DFT results

Task: estimate the PBE result for GaAlPSb (I2_12_12_1, no. 24).
Answer: a 5.850 Å, b lattice parameter 5.850 Å, unit-cell parameter c 11.77 Å, crystallographic density Dx 4.113 g/cm3, average distance from each atom to its closest neighbor 2.491 Å and distance from phosphorus to the closest atom in its first coordination shell 2.437 Å

Q: What does PBEsol give for IrCoAl2 (P4/mmm) (-1% uniaxial strain along [110])?
A: The V/N is 12.3 Å³ per atom.

Task: estimate the LDA result for Mo4Se7Te (Pm, no. 6) (biaxial ε∥ = +3%, (001) plane).
Answer: computed Eg (direct) 0.924 eV

Q: What does PBE give for cubic perovskite BaRuO3 (Pm-3m)?
A: The a is 4.058 Å, the crystallographic density Dx is 7.118 g/cm3 and the average distance from each atom to its closest neighbor is 2.197 Å.
Experimentally, it has a = 4.006 Å (powder X-ray diffraction).

Task: estimate the r²SCAN result for Sc3AlN4 (scandium aluminum nitride) (C2/m, no. 12).
Answer: electron effective mass 0.31 mₑ

Q: What does HSE06 give for a sheet of TiZrSe4 (on the lattice of HfZrSe4) (remark: doubtful: the step to a band edge, which was taken from another method's bands, may not hold here)?
A: The electron affinity is 5.11 eV.

Task: estimate the r²SCAN result for TlFeHf2F11 (C2/m).
Answer: magnetic moment 0.27 μB/atom

Q: What does PBEsol give for InAg3O2 (indium silver oxide) (Cmce, no. 64) (biaxial ε∥ = -1%, (100) plane)?
A: The N(E) within ~0.4 eV of EF is 0.115 states/eV per atom.

Task: estimate the r²SCAN result for ZrMoSe4 (zirconium molybdenum selenide) (P-6m2, no. 187) (remark: doubtful).
Answer: N(E) within ~0.2 eV of EF 0.150 states/eV per atom

Task: estimate the r²SCAN result for tetragonal SiS2 (I-42d, no. 122) (biaxial ε∥ = +1.5%, (001) plane).
Answer: computed Eg 3.65 eV

Q: What does HSE06@PBE give for Pb2GaSbO6 (P4/mmm) (+2.25% uniaxial strain along [110], other dimensions held)?
A: The computed Eg (direct) is 1.682 eV.

Task: estimate the MACE-MPA-0 (machine-learned potential) result for NaCdSb (Pnma) (-0.8% biaxial strain in the (001) plane).
Answer: ΔE vs. the undeformed cell 0.519 meV atom⁻¹ and average in-plane normal stress (+ tensile, − compressive) -0.384 GPa